Simulation summary

optB86b-vdW run on β-brass (CuZn) (Pm-3m) finished: volume = 12.7 Å³ per atom [experiment: volume = 12.77 Å³/atom (diffraction)]
MS2 run on monoclinic Rb3Ta2AsS11 (Cc) finished: volume = 27.1 Å³ per atom [experiment: volume = 25.67 Å³/atom (100 K, diffraction)]
optB88-vdW run on monoclinic BaAl4Se7 (Pc) finished: volume = 26.7 Å³ per atom [experiment: volume = 25.32 Å³/atom (93 K, diffraction)]
DFT-r2SCAN run on orthorhombic Ba2GdInSe5 (Cmc2_1) finished: volume = 30.6 Å³ per atom [experiment: volume = 29.57 Å³/atom (153 K, diffraction)]
DFT-r2SCAN run on ilmenite (FeTiO3) finished: volume = 10.3 Å³ per atom [experiment: volume = 10.53 Å³/atom (diffraction)]
r2SCANh run on perovskite NaMnF3 finished: volume = 12.4 Å³ per atom [experiment: volume = 12.76 Å³/atom (diffraction)]
RPBE run on orthorhombic Ba2BiInSe5 (Cmc2_1) finished: volume = 33.1 Å³ per atom [experiment: volume = 30.29 Å³/atom (293 K, diffraction)]
r2SCAN+D4 run on alpha′-NaV2O5 finished: volume = 11.9 Å³ per atom [experiment: volume = 12.12 Å³/atom (diffraction)]
optB86b-vdW run on CdCl2-type CoCl2 (R-3m) finished: volume = 20.0 Å³ per atom [experiment: volume = 21.09 Å³/atom (diffraction)]
MS2 run on tetradymite-type Sb2Te2Se finished: volume = 30.5 Å³ per atom [experiment: volume = 30.32 Å³/atom (302 K, diffraction)]
r2SCAN0 run on Sr2YbNbO6 (P21/c) finished: volume = 13.7 Å³ per atom [experiment: volume = 13.83 Å³/atom (295 K, diffraction)]
r2SCAN+rVV10 run on rock-salt LaN (Fm-3m) finished: volume = 18.5 Å³ per atom [experiment: volume = 18.30 Å³/atom (diffraction)]
DFT-HSE06 run on scheelite-type SrMoO4 finished: volume = 14.8 Å³ per atom [experiment: volume = 14.71 Å³/atom (diffraction)]
B3LYP run on rutile CrO2 (P42/mnm) finished: volume = 9.5 Å³ per atom [experiment: volume = 9.50 Å³/atom (diffraction)]
r2SCAN0 run on monoclinic WCl4 (C2/m) finished: volume = 24.8 Å³ per atom
rev-vdW-DF2 run on Tl2CeP2S7 (P21/c) finished: volume = 25.2 Å³ per atom [experiment: volume = 25.06 Å³/atom (175 K, diffraction)]
revTPSS run on tetragonal Tl4PbTe3 (I4/mcm) finished: volume = 31.9 Å³ per atom [experiment: volume = 31.96 Å³/atom (diffraction)]
BLYP run on CaC2-type LuC2 finished: volume = 13.5 Å³ per atom
r2SCAN+D3 run on orthorhombic KAg11V4O16 (Pbca) finished: volume = 13.9 Å³ per atom
rev-vdW-DF2 run on Mn5Si3O12 (Ia-3d) finished: volume = 10.3 Å³ per atom [experiment: volume = 10.40 Å³/atom (diffraction)]
rVV10 run on CsCdInTe3 (C2/c) finished: volume = 41.5 Å³ per atom [experiment: volume = 39.58 Å³/atom (293 K, diffraction)]
BLYP run on α-Gd finished: volume = 34.2 Å³ per atom [experiment: volume = 33.10 Å³/atom (diffraction)]
LAK run on orthorhombic GdSi (Pnma) finished: volume = 22.8 Å³ per atom [experiment: volume = 22.12 Å³/atom (diffraction)]
BLYP run on BaFe12O19 (P63/mmc) finished: volume = 11.3 Å³ per atom [experiment: volume = 10.55 Å³/atom (diffraction)]